Simulation summary

| formula | space group | case | theory | remark | calculated bandgap energy [eV] | measured |
|---|---|---|---|---|---|---|
| Pb2SbBr | P3m1 | +1.5% biaxial strain in the (0001) plane, other dimensions held | PBE0@PBE | - | 1.19 | - |
| ordered Ta0.4Nb0.6C | C2/m | using the Ta2Nb3N5 cell parameters | r²SCAN | - | 0.00 | - |
| delta′-Ti2N | I4_1/amd | - | LDA (VWN) | - | 0.00 | - |
| Na2Ga2S3Se | Pm | using the In2Ga2S3Se cell parameters | PBE | - | 0.30 | - |
| Ga4As3P | P-43m | on the lattice of In4As3P | PBEsol | - | 0.00 | Ga4As3P (alloy, F-43m): band gap = 1.72 eV (film, photoluminescence) |
| Ga4PSb3 | Pmm2 | - | PBE | - | 0.00 | - |
| NaInSe2 | R-3m | - | LDA | - | 0.90 | - |
| ordered In1.5Ga0.5O3 | R3 | - | r²SCAN | - | 1.75 | - |
| Ga3NAsSb | P3m1 | - | LDA | - | 0.00 | - |
| InGaSTe | Pmn2_1 | - | revPBE+D3(BJ) | doubtful | 0.73 | - |
| InGa3PAs3 | Pm | [010] axis strained uniaxially by -0.75% | PBE0@PBE | - | 1.61 | - |
| Pb6Hg2S3Se5 | Pm | - | r²SCAN | - | 1.16 | - |
| wurtzite CdTe | - | +1.5% [0001]/[1-100] shear strain | PW91 | - | 0.59 | CdTe (P63mc): band gap = 1.47 eV (film, UV-Vis absorption) |
| MoTiS2Se2 | P3m1 | - | LDA | - | 0.00 | - |
| ScBaPI2 | P-6m2 | at 6 GPa | LDA | - | 0.51 | - |
| MoPtS2Te2 | - | freestanding sheet | r²SCAN | - | 0.00 | - |
| SnSi3O8 | C2/m | -1% biaxial strain in the (010) plane | HSE06@PBE | - | 5.49 | - |
| WMoSTe3 | Pmc2_1 | - | HSE06@PBE | doubtful: the step to a band edge, which was taken from another method's bands, may not hold here | 1.01 | - |
| BiAlO3 | P4mm | - | GW (G₀W₀@PBE) | - | 2.84 | - |
| BaCa2PbO | P4/mmm | +0.5% biaxial strain in the (100) plane | HSE06 | - | 0.00 | - |
| KSc3VP4 | P-43m | (001) biaxial strain, ε = -2.4% | r²SCAN | - | 0.00 | - |
| CsCl-type CsBr | - | under 1.5 GPa pressure | GW (G₀W₀@LDA) | - | 6.74 | CsBr (CsCl type, Pm-3m) at ambient pressure: band gap = 7.3 eV (mostly low-temperature values) |
| Ti3GeO8 | Cmmm | - | HSE06 | - | 3.15 | - |
| CsSr2AsCl2 | P-6m2 | +1.5% [0001]/[1-100] shear strain | PBEsol | - | 0.48 | - |